Task: estimate the PBE+D3(BJ) result for HfNbSn2S8 (space group Cm, no. 8) (ε_biax = -1% in the (100) plane).
Answer: volume 21.4 Å³ per atom

Q: What does DFT-LDA give for bcc Al?
A: The volume is 16.2 Å³ per atom.
In the lab, Al (Fm-3m) shows a volume of 16.60 Å³/atom (diffraction).

Task: estimate the PET-OMat-S (machine-learned potential) result for NiPt (space group R-3m, no. 166).
Answer: volume 13.5 Å³ per atom

Q: What does MACE-MPA-0 (machine-learned potential) give for MnFePtNi (space group Pmmm, no. 47) (+3% axial strain in the [001] direction)?
A: The volume is 13.2 Å³ per atom.

Q: What does DFT (PBEsol) give for NdAu2Sn2 (space group I4/mmm, no. 139)?
A: The volume is 23.8 Å³ per atom.

Q: What does DFT (PBE) give for RuCoNiAl6 (space group P3m1)?
A: The volume is 15.8 Å³ per atom.

Q: What does DFT (PBE) give for α-PbO2-type GeO2 (space group Pbcn)?
A: The volume is 9.5 Å³ per atom.
Experimentally, GeO2 (P42/mnm) has a volume of 9.26 Å³/atom (diffraction).

Q: What does EAM (force field) give for Al3Ni2 (space group R-3m, no. 166) (-1% axial strain in the [0001] direction)?
A: The volume is 13.4 Å³ per atom.

Task: estimate the DFT (PBEsol) result for epsilon-HfH2.
Answer: volume 8.4 Å³ per atom
Measurements on it find a volume of 8.79 Å³/atom (diffraction).

Task: estimate the SCAN result for LiPtCd2 (space group Fm-3m, no. 225).
Answer: volume 16.8 Å³ per atom

Task: estimate the MACE-MPA-0 (machine-learned potential) result for Mg2Sn3O5 (space group I-4m2, no. 119).
Answer: volume 18.0 Å³ per atom

Q: What does optB86b-vdW give for HfN (space group P63/mmc)?
A: The volume is 12.0 Å³ per atom.
In experiments on HfN (Fm-3m), the volume is 11.53 Å³/atom (diffraction).

Q: What does DFT (PBEsol) give for ThIr2Si2 (space group P4/nmm) (-1.5% biaxial strain in the (001) plane)?
A: The volume is 16.8 Å³ per atom.

Q: What does PET-MAD-S 1.6 (machine-learned potential) give for MoSi2C3 (space group P3m1, no. 156)?
A: The volume is 11.1 Å³ per atom.

Q: What does PBE+U give for MnHg2F6 (space group P4_2/mnm, no. 136)?
A: The volume is 16.2 Å³ per atom.

Task: estimate the PET-OMat-S+D3(BJ) (machine-learned potential) result for Se5S (space group P1, no. 1) (-1% axial strain in the [001] direction).
Answer: volume 24.8 Å³ per atom